Computed values

Zn2Hg2Se2STe in Pm was studied in DFT-r2SCAN (remark: doubtful: the gap is so narrow that the bands may be inverted), where its direction-averaged hole mass mh (harmonic mean) equals 0.095 m0.
Sn2CuIn in P4/mmm was studied in DFT (LDA) (remark: doubtful), where its Fermi velocity averaged over the Fermi surface equals 10.45 10⁵ m/s.
NaLiSrSiO4 in I-4 was studied in DFT (LDA), where its bulk modulus equals 100 GPa.
barium telluride in P6_3/mmc was studied in DFT-PBEsol (remark: without LO-TO splitting), where its highest optical phonon frequency at Γ equals 117 cm^-1.
Within DFT-HSE06, NbTi5C6 in P-3m1 (uniaxial [0001] strain of +3%) is found to have a calculated bandgap of 0.00 eV.
Zr2Ti4CuAgN2 in I4/mmm was studied in PET-MAD-S 1.6 (machine-learned potential), where its ΔEf equals -0.83 eV atom⁻¹.
ZrNbN2 in P4/mmm (sheared by +1.12% between the [110] and [001] axes) was studied in SevenNet-0 (machine-learned potential), where its softest optical mode frequency at q = 0 (negative if unstable) equals -215.8 cm^-1.
CdPb3Sn2S6 in Pm was studied in DFT-HSE06, where its V/N equals 25.8 Å³/atom.
In experiments on unstrained Ca3SnO (Pm-3m), the volume is 22.59 Å³/atom (diffraction). antiperovskite Ca3SnO ((111) biaxial strain, ε = +1.5%) was studied in DFT-r2SCAN, where its V/N equals 22.9 Å³/atom.
Within SevenNet-l3i5+D3(BJ) (machine-learned potential), LaYCu2O4 in P-3m1 is found to have a V/N of 16.7 Å³/atom.
As measured, HfO2 (P21/c) has a volume of 11.53 Å³/atom (diffraction). hafnia in P-3m1 was studied in r2SCAN+D3(BJ), where its V/N equals 13.9 Å³/atom.
Within DFT-PBEsol, AlSn3Cu2 in Fmm2 (uniaxial [010] strain of -3.6%, laterally clamped) is found to have a softest optical mode frequency at q = 0 (negative if unstable) of 81.31 cm^-1.
orthorhombic antimony triselenide in Pnma ((010) biaxial strain, ε = -3%) was studied in HSE06+D3 (remark: doubtful), where its strain energy equals 6.860 meV per atom.
Within PBEsol+D3, Cd4SSe2Te in P-4m2 is found to have a ΔEf of -0.49 eV atom⁻¹.
Cu2InAlS4 in I-42m (-4.5% uniaxial strain along [001], other dimensions held) was studied in DFT-r2SCAN, where its softest optical mode frequency at q = 0 (negative if unstable) equals 67.11 cm^-1.
MoV4 in I4/m was studied in MACE-MPA-0 (machine-learned potential) (remark: without LO-TO splitting), where its highest optical phonon frequency at Γ equals 266 cm^-1.